Task: estimate the PBEsol+D3(BJ) result for the (100) Mg₂Cd₃STe₄ surface [Imm2, no. 44] (4.5 Å film).
Answer: E_vac − E_VBM 5.76 eV

Task: estimate the PBEsol result for the (112̄0) Al₂PSb surface [R3m, no. 160] (10.3 Å film).
Answer: E_vac − E_VBM 5.01 eV

Task: estimate the LDA result for a sheet of SrHI [P4/nmm] (2 layers).
Answer: E_vac − E_VBM 6.50 eV

Experimentally, ZrSe2 (P-3m1) has an ionisation energy of 6.12 eV (single crystal, (001) face, photoemission).
Q: What does rev-vdW-DF2 give for the (100) surface of ZrSe2 [Pca21] (6.7 Å film)?
A: The E_vac − E_VBM is 4.51 eV.

Task: estimate the r2SCAN+D3(BJ) result for a 2D sheet of InGa₅Te₄S₂ [Cm, no. 8] (2 layers) (remark: doubtful).
Answer: E_vac − E_VBM 5.49 eV

Task: estimate the GAM result for the (110) surface of K2GeF6 [Fm-3m] (8.7 Å film).
Answer: E_vac − E_VBM 8.49 eV

Task: estimate the LDA result for the (100) Y₃PSb₂ surface [I4/mmm, no. 139] (4.2 Å film).
Answer: E_vac − E_VBM 4.34 eV

Task: estimate the r2SCAN+D3(BJ) result for the (101̄1) face of tricalcium dinitride (Ca₃N₂) [P3̄m1, no. 164] (17.8 Å film).
Answer: E_vac − E_VBM 2.48 eV